Calculated properties

LDA run on RuNi2Si6 (space group I4/mmm) finished: density of electronic states g(E) within roughly 0.2 eV on either side of the Fermi level = 0.273 states/eV per atom
vdW-DF-cx run on ordered PdIn0.5Al1.5 (space group Fmm2) finished: density of electronic states g(E) within roughly 0.2 eV on either side of the Fermi level = 0.405 states/eV per atom
GGA-PBEsol run on KAlRu2O6 (space group Imm2), +0.5% biaxial strain in the (001) plane (remark: doubtful: the average over energy may be far from the value at the Fermi level itself, and can even change the other way) finished: density of electronic states g(E) within roughly 0.2 eV on either side of the Fermi level = 0.652 states/eV per atom
GGA-PBE run on VMoC2 (space group P4/mmm), +2.25% (110) biaxial strain finished: density of electronic states g(E) within roughly 0.2 eV on either side of the Fermi level = 0.613 states/eV per atom, mean Fermi velocity ⟨vF⟩ = 4.968 10⁵ m/s, energy difference ΔE with respect to the unstrained lattice = 20.87 meV atom⁻¹, direction-averaged in-plane stress σip (positive for tension) = 14.48 GPa
PBE+D3(BJ) run on AlNbP2Cl2 (space group P2/m) finished: density of electronic states g(E) within roughly 0.2 eV on either side of the Fermi level = 0.432 states/eV per atom
LDA run on BaAl4 (space group I4/mmm), P = 8 GPa finished: density of electronic states g(E) within roughly 0.2 eV on either side of the Fermi level = 0.249 states/eV per atom
vdW-DF2 run on NaBi (space group P4/mmm) finished: density of electronic states g(E) within roughly 0.2 eV on either side of the Fermi level = 0.485 states/eV per atom, mean Fermi velocity ⟨vF⟩ = 8.788 10⁵ m/s, unscreened plasma energy averaged over polarisation directions = 6.471 eV, intraband plasma frequency ωp (E ∥ ab) = 7.555 eV, free-carrier plasma energy in the c direction = 3.386 eV, orientationally averaged ρλ figure of merit = 13.20 10⁻¹⁶ Ω m²
PBE+D3(BJ) run on HfZrVTe6 (space group P3m1) finished: density of electronic states g(E) within roughly 0.2 eV on either side of the Fermi level = 0.490 states/eV per atom, spin polarization near the Fermi level = 42.18 %, max. atomic spin moment ms = 1.401 Bohr magnetons
r²SCAN run on ZrTi2NiSi4 (space group Pmm2) finished: density of electronic states g(E) within roughly 0.2 eV on either side of the Fermi level = 0.611 states/eV per atom
r²SCAN run on WReS4 (space group P-6m2) finished: density of electronic states g(E) within roughly 0.2 eV on either side of the Fermi level = 0.574 states/eV per atom
r²SCAN run on tetrataenite (NiFe), P = 6 GPa finished: density of electronic states g(E) within roughly 0.2 eV on either side of the Fermi level = 0.523 states/eV per atom, mean Fermi velocity ⟨vF⟩ = 5.614 10⁵ m/s, spin polarization near the Fermi level = -51.37 %, max. atomic spin moment ms = 2.802 Bohr magnetons [lab value: Fe0.5Ni0.5 (alloy, Fm-3m) at ambient pressure: ordered moment = 2.6 μB (for Fe, neutron diffraction and magnetometry)]
GGA-PBE run on TiTaO4 (space group I-4m2) finished: density of electronic states g(E) within roughly 0.2 eV on either side of the Fermi level = 0.695 states/eV per atom, spin polarization near the Fermi level = 88.96 %, max. atomic spin moment ms = 0.659 Bohr magnetons
LDA run on ordered CdTe0.5S0.5 (space group P4/mmm) (remark: doubtful) finished: density of electronic states g(E) within roughly 0.2 eV on either side of the Fermi level = 0.267 states/eV per atom
r²SCAN run on Ge2SiC (space group P-4m2), +2% (100) biaxial strain finished: density of electronic states g(E) within roughly 0.2 eV on either side of the Fermi level = 0.058 states/eV per atom, energy difference ΔE with respect to the unstrained lattice = 10.19 meV atom⁻¹, direction-averaged in-plane stress σip (positive for tension) = 4.904 GPa
GGA-PBEsol run on Co2PdNiGe4 (space group Pm), -1% [010] uniaxial strain finished: density of electronic states g(E) within roughly 0.2 eV on either side of the Fermi level = 0.350 states/eV per atom, energy difference ΔE with respect to the unstrained lattice = 0.365 meV atom⁻¹, σ (uniaxial, tension positive) = -0.576 GPa
LDA run on SbAl3N4 (space group P-43m) finished: density of electronic states g(E) within roughly 0.2 eV on either side of the Fermi level = 0.340 states/eV per atom
PBE+D3(BJ) run on ZrBr3 (space group P6_3/mcm) (remark: doubtful) finished: density of electronic states g(E) within roughly 0.2 eV on either side of the Fermi level = 0.399 states/eV per atom
r2SCAN+rVV10 run on TiSTe (space group P-3m1) finished: density of electronic states g(E) within roughly 0.2 eV on either side of the Fermi level = 0.371 states/eV per atom
optB88-vdW run on WReTe4 (space group P-6m2) finished: density of electronic states g(E) within roughly 0.2 eV on either side of the Fermi level = 0.445 states/eV per atom
SCAN run on CaGa2 (space group Fd-3m) finished: density of electronic states g(E) within roughly 0.2 eV on either side of the Fermi level = 0.431 states/eV per atom
GGA-PBEsol run on ZrSnSe2Te2, 2D slab, +4.8% uniaxial strain along the shortest lattice vector finished: density of electronic states g(E) within roughly 0.2 eV on either side of the Fermi level = 0.338 states/eV per atom, 2D uniaxial stress σ (positive in tension) = 2.231 N/m
GGA-PBEsol run on Au2SrSnO4 (space group P-3m1), +3.6% biaxial (10-10) strain at constant perpendicular cell length (remark: doubtful: the average over energy may be far from the value at the Fermi level itself, and can even change the other way) finished: density of electronic states g(E) within roughly 0.2 eV on either side of the Fermi level = 0.750 states/eV per atom
PBE+D3(BJ) run on VPtS4 (space group C2/m), with the lattice vectors of VPtSe4 finished: density of electronic states g(E) within roughly 0.2 eV on either side of the Fermi level = 0.446 states/eV per atom, spin polarization near the Fermi level = 70.44 %, max. atomic spin moment ms = 1.194 Bohr magnetons
LDA run on HfNiSi2 (space group Pmn2_1), +0.75% (001) biaxial strain finished: density of electronic states g(E) within roughly 0.2 eV on either side of the Fermi level = 0.294 states/eV per atom
LDA run on rock-salt HfN finished: density of electronic states g(E) within roughly 0.2 eV on either side of the Fermi level = 0.292 states/eV per atom, mean Fermi velocity ⟨vF⟩ = 11.28 10⁵ m/s, isotropic shear modulus μ (Hill approximation) = 180.9 GPa, E_Hill = 454.3 GPa, c11 = 697.5 GPa, c12 = 116.6 GPa [lab value: shear modulus = 202 GPa (cubic), Young's modulus = 464 GPa (NaCl type), C11 = 679 GPa (295 K, neutron scattering), C12 = 119 GPa (rock salt)]
GGA-PBE run on CuBiTe2 (space group R3m) finished: density of electronic states g(E) within roughly 0.2 eV on either side of the Fermi level = 0.383 states/eV per atom, mean Fermi velocity ⟨vF⟩ = 4.139 10⁵ m/s
rSCAN run on β-MoB (space group Cmcm), at 2.5 GPa finished: density of electronic states g(E) within roughly 0.2 eV on either side of the Fermi level = 0.418 states/eV per atom, mean Fermi velocity ⟨vF⟩ = 6.094 10⁵ m/s
GGA-PBE run on Sr2ZrRuO6 (space group Amm2), at 2 GPa finished: density of electronic states g(E) within roughly 0.2 eV on either side of the Fermi level = 0.340 states/eV per atom, spin polarization near the Fermi level = -7.26 %, max. atomic spin moment ms = 1.113 Bohr magnetons
PW91 run on VSe (space group P63mc) finished: density of electronic states g(E) within roughly 0.2 eV on either side of the Fermi level = 0.755 states/eV per atom, mean Fermi velocity ⟨vF⟩ = 2.570 10⁵ m/s, spin polarization near the Fermi level = 66.83 %, max. atomic spin moment ms = 2.543 Bohr magnetons
LDA run on NaTi2O3 (space group P-3m1), -2.4% [11-20] uniaxial strain finished: density of electronic states g(E) within roughly 0.2 eV on either side of the Fermi level = 0.330 states/eV per atom
r²SCAN run on RuNi3GeSi3 (space group R3) finished: density of electronic states g(E) within roughly 0.2 eV on either side of the Fermi level = 0.333 states/eV per atom
PBE+D3(BJ) run on AgIn2Sn2 (space group I4mm), -1.5% (001) biaxial strain finished: density of electronic states g(E) within roughly 0.2 eV on either side of the Fermi level = 0.459 states/eV per atom, energy difference ΔE with respect to the unstrained lattice = 1.701 meV atom⁻¹, direction-averaged in-plane stress σip (positive for tension) = -0.510 GPa